First-principles data

Co4Ni3Ag (P-4m2, #115); EAM (force field); atomic volume: 12.0 Å³ per atom
BiCl3 (Pmmn, #59); rev-vdW-DF2; atomic volume: 28.3 Å³ per atom; vs measured: BiCl3 (Pna21): volume 27.58 Å³/atom (diffraction)
Pb2ZnO3 (P-3m1, #164); HSE06; atomic volume: 14.8 Å³ per atom
AuAl8 (I4/mmm, #139); EAM (force field); atomic volume: 16.7 Å³ per atom
HfWZr2C4 (R-3m, #166); PBEsol; atomic volume: 11.9 Å³ per atom
VNiGe (P-6m2); PBEsol; atomic volume: 12.5 Å³ per atom
PdPtGe (P63mc, #186); LDA; atomic volume: 15.4 Å³ per atom
CeIr3 (R-3m, #166); PBEsol; atomic volume: 17.5 Å³ per atom; vs measured: volume 17.65 Å³/atom (diffraction)
Ba2IrO4 (I4/mmm, #139), biaxial ε∥ = +1%, (001) plane; HSE06; atomic volume: 15.4 Å³ per atom
CuInSn (P4mm, #99), at 1 GPa; PBEsol; atomic volume: 20.0 Å³ per atom
CaMg2Ir (Cmcm, #63), biaxial ε∥ = -0.5%, (001) plane; r2SCAN; atomic volume: 21.9 Å³ per atom
Cu4Si2SeSTe4 (Cm); PET-OMAD-S (machine-learned potential); atomic volume: 23.1 Å³ per atom